Mo3WN2 in Cm, #8, -4.5% biaxial strain in the (001) plane | PET-OMAD-S (machine-learned potential) | volume: 11.4 Å³/atom
Sn2Si3 in Cm, #8, -1% biaxial strain in the (001) plane | DFT (PBEsol) | min. optical phonon freq. at Γ (imag. as negative): 56.84 1/cm
PtSnVSe6 in P3m1, #156, +0.5% uniaxial strain along [11-20] | rev-vdW-DF2 | DOS near EF (about ±0.2 eV): 0.370 states/eV per atom | degree of spin polarisation around EF: 70.38 % | highest spin magnetic moment among all atomic sites: 1.428 Bohr magnetons | energy relative to the unstrained structure: 0.139 meV atom⁻¹ | tension-positive uniaxial stress: 0.377 GPa
Ir6TiBaSi4 in P6/mmm, #191 | DFT-LDA (remark: doubtful: it includes the strain energy of another functional's geometry) | formation energy: -0.52 eV/atom
AlInAsSb in Pmm2, #25, on the lattice of InGaAsSb | PET-OMAD-S (machine-learned potential) | K0: 53 GPa
ZnCdSe2 in P63mc, #186, +1.5% biaxial strain in the (0001) plane | PET-OMat-S (machine-learned potential) (remark: without LO-TO splitting) | ω_max(Γ): 218 1/cm
Ge | r2SCAN+rVV10 | Poisson's ratio from the Hill-averaged bulk and shear moduli: 0.207 | theoretical Vickers hardness (Hv, empirical model): 8.285 GPa | longitudinal sound speed in the polycrystalline material: 5.294 km s⁻¹ | polycrystalline transverse sound velocity: 3.217 km s⁻¹ | θD^el: 373.5 K; vs lab value: Poisson's ratio 0.207 (isotropic average of measured elastic constants), microindentation hardness 800 kgf/mm² (single crystal), longitudinal speed of sound 5.41 km/s, transverse speed of sound 3.18 km/s (298 K, quasi-isotropic), Debye temperature 362 K (value at 0 K)
GaSc3O6 in R3, #146, +3.6% uniaxial strain along [1-100] | MACE-MPA-0 (machine-learned potential) | energy relative to the unstrained structure: 8.801 meV atom⁻¹ | tension-positive uniaxial stress: 6.678 GPa
CaSrZr2O6 in P4/mmm | DFT (PBEsol) | formation energy: -3.25 eV/atom
TiMg2B6 in C2/m, #12, on the lattice of Mg2MnB6 | DFT (PBE) | DOS near EF (about ±0.2 eV): 0.230 states/eV per atom
AlInN2 in P3m1, #156 | DFT-LDA | min. optical phonon freq. at Γ (imag. as negative): 145.5 1/cm
scheelite-type NaO4I, +3% biaxial strain in the (001) plane | PET-OMAD-S+D3(BJ) (machine-learned potential) | energy relative to the unstrained structure: 4.820 meV atom⁻¹ | average in-plane stress (σxx + σyy)/2 (tensile > 0): 1.697 GPa
La2MgO4 in I4/mmm, #139, +2.4% uniaxial strain along [110], other dimensions held | DFT (PBE) (remark: doubtful) | harmonic average of the effective mass of holes over crystal directions: 1.780 mₑ
MnCoPdNi in Pmmm, -1% biaxial strain in the (100) plane | DFT (PBE) | DOS near EF (about ±0.2 eV): 1.045 states/eV per atom | ⟨vF⟩: 2.708 10⁵ m/s | degree of spin polarisation around EF: -44.36 % | highest spin magnetic moment among all atomic sites: 3.371 Bohr magnetons | energy relative to the unstrained structure: 1.670 meV atom⁻¹ | average in-plane stress (σxx + σyy)/2 (tensile > 0): -1.869 GPa
schiavinatoite (BNbO4) | r2SCAN meta-GGA | calculated energy gap: 3.11 eV
NaZnCO3F in P-6m2, at 4 GPa | MACE-MPA-0+D3(BJ) (machine-learned potential) | volume: 11.1 Å³/atom